Calculated properties

Crystal & Symmetry & Case & expt. & Method & Remark & Volume [Å³ per atom] \\
\hline
Pb6SSe5 & C2/m & -0.5% biaxial strain in the (100) plane & - & HISS & - & 28.5 \\
Sr2AlNbO6 & Fm-3m & -0.5% biaxial strain in the (110) plane & - & DFT-PBEsol & - & 11.6 \\
IrGe & P2$_{1}$3, cubic & - & IrGe (Pnma): volume = 15.37 Å³/atom (diffraction) & PET-MAD-S 1.6 (machine-learned potential) & - & 14.7 \\
ordered CdSe$_{0.25}$S$_{0.75}$ & Amm2, orthorhombic & - & - & GAM & - & 29.4 \\
L12 TaIr$_{3}$ & - & - & volume = 14.67 Å³/atom (diffraction) & BLYP & - & 15.7 \\
ordered Ga$_{0.5}$Al$_{0.5}$As$_{0.75}$Sb$_{0.25}$ & Fmm2, orthorhombic & - & - & DFT-HSE06 & - & 24.4 \\
Hf$_{2}$GaC & R$\bar{3}$m, rhombohedral & [11$\bar{2}$0] axis strained uniaxially by +0.75% & - & DFT-PBEsol & - & 15.9 \\
Pb$_{2}$MgI$_{6}$ & P$\bar{3}$1m, trigonal & - & - & rVV10 & - & 40.6 \\
TaNbN2 & P-62m & - & - & PET-OMAD-S (machine-learned potential) & - & 10.7 \\
Rb$_{2}$SeI$_{6}$ & Fm$\bar{3}$m, cubic & - & - & PET-MAD-S 1.6 (machine-learned potential) & - & 41.8 \\
La$_{2}$Ag$_{3}$NiAl$_{2}$ & P3m1, trigonal & - & - & DFT-r2SCAN & - & 21.9 \\
Cs$_{5}$H$_{3}$F$_{2}$ & C2/m, monoclinic & - & - & DFT-PBEsol & - & 28.5 \\
aluminum phosphide & P$\bar{6}$m2, hexagonal & - & - & PET-OMat-S (machine-learned potential) & - & 16.8 \\
Ga$_{2}$NAs & P3m1, trigonal & - & - & DFT-HSE06 & - & 16.7 \\
MnCo$_{4}$InGa$_{2}$ & Pmmm, orthorhombic & - & - & SevenNet-l3i5 (machine-learned potential) & doubtful: it relaxed to a cell whose proportions differ from the given one's by over 8% & 13.0 \\
ScCuTe$_{2}$ & P$\bar{4}$2$_{1}$m, tetragonal & - & - & SevenNet-l3i5 (machine-learned potential) & - & 25.4 \\
CaRh$_{3}$SiGe & P$\bar{6}$m2, hexagonal & - & - & DFT-PBEsol & - & 16.3 \\
ordered Sn$_{0.25}$Ge$_{0.75}$ & R3m, rhombohedral & biaxial ε$_{∥}$ = +1.5%, (0001) plane & - & DFT-PBEsol & - & 26.3 \\
ordered Rb$_{0.5}$Na$_{0.5}$LiS & P4mm, tetragonal & - & - & PET-OMat-S (machine-learned potential) & - & 22.4 \\
NbN & Pm-3m & - & NbN (Fm-3m): volume = 10.50 Å³/atom (diffraction) & DFT-r2SCAN & - & 12.7 \\
CaRuGa$_{2}$ & P4/mmm, tetragonal & - & - & SCAN & - & 17.5 \\
VCu$_{5}$ & Cmmm, orthorhombic & - & - & HISS & not the ground state; doubtful: the cell isn't fully relaxed & 12.9 \\
ZrZnSb2 & Amm2 & - & - & DFT-PBEsol & - & 21.6 \\
ordered InP$_{0.8}$Sb$_{0.2}$ & Imm2, orthorhombic & biaxial ε$_{∥}$ = -3.6%, (100) plane & - & r2SCAN+D3(BJ)-ATM+SOC & - & 25.9 \\